At the HSE06 level, tantalum nickel sulfide (Ta$_2$NiS$_5$) (No. 63) shows a calculated band gap of 0.56 eV. In the lab, Ta2NiS5 (Cmcm) shows a band gap of 0.27 eV (orthorhombic layered Cmcm, single crystal, infrared spectroscopy).
According to rev-vdW-DF2, half-Heusler GdPdBi has a calculated band gap of 0.00 eV. In the lab, it shows a band gap of 0.07 eV (polycrystal, thermal activation of resistivity above room temperature).
At the r2SCAN0 level, carlinite (dithallium sulfide) shows a calculated least direct gap of 2.38 eV. As measured, it has a band gap of 1.12 eV (anti-CdI2-type superstructure, optical absorption).
According to HSE06+D3, InTe (Fm-3m) (remark: the same as without the splitting, since it is a metal in HSE06+D3) has a highest phonon at Γ with LO-TO splitting of 96.5 cm⁻¹.
According to r2SCAN+D3, bismuth oxyselenide (Bi$_2$O$_2$Se) (No. 139) has a static dielectric constant of 268.0. In the lab, Bi2O2Se (I4/mmm) shows a static permittivity of 150 (along c).
According to r²SCAN, kesterite CZGeSe has a volume of 21.8 Å³ per atom. Experimentally, Cu2ZnGeSe4 (I-42m) has a volume of 21.73 Å³/atom (diffraction).
At the HSEsol level, cubic silicon diarsenide shows a calculated band gap of 0.00 eV.
At the r2SCAN+rVV10 level, LuNi (No. 62) shows a formation energy of -0.45 eV per atom. Measurements on it find a formation enthalpy of -95 kJ/mol (give or take 0.023, by high-temperature direct synthesis calorimetry).
According to r²SCAN, fayalite (iron(II) orthosilicate) has a formation energy of -2.01 eV per atom. Experimentally, Fe2SiO4 (Pnma) has a formation enthalpy of -1438 kJ/mol, or -2.129 eV/atom (fayalite, 298.15 K).
According to SCAN, cubic titanium(II) hydride has a net magnetic moment of 0.08 μB per atom.
According to BEEF-vdW, L12 Mn3Ir (Pm-3m) has a net magnetic moment of 0.44 μB per atom.
At the PBEsol level, europium diselenide (EuSe$_2$) (No. 140) shows a formation energy of -1.41 eV per atom.
According to PBE, Co2FeGa (Fm-3m) has a net magnetic moment of 1.26 μB per atom. Experiment gives it a saturation moment per atom of 1.29 μB (at 4.2 or 5 K).
According to HSE06+D3, rhombohedral elemental bismuth (No. 166) has an isotropic shear modulus of 25.6 GPa, an isotropic Young's modulus of 64.9 GPa, an isotropic Poisson's ratio of 0.266, an elastic constant C11 of 98.2 GPa, an elastic constant C12 of 27.1 GPa and an elastic constant C13 of 31.7 GPa. Experiment gives it a shear modulus of 12.35 GPa, a Young's modulus of 31.38 GPa, a Poisson's ratio of 0.33 (α-As type), a C11 of 63.7 GPa (trigonal, single crystal, 298 K, adiabatic), a C12 of 24.7 GPa (single crystal, 300 K) and a C13 of 24.7 GPa (single crystal, ultrasonic pulse echo).
According to vdW-DF-cx, cubic Laves phase ZrMo$_2$ has a net magnetic moment of 0.00 μB per atom.
At the r2SCAN+rVV10 level, monoclinic purple tungsten oxide shows a cohesive energy of 6.66 eV per atom.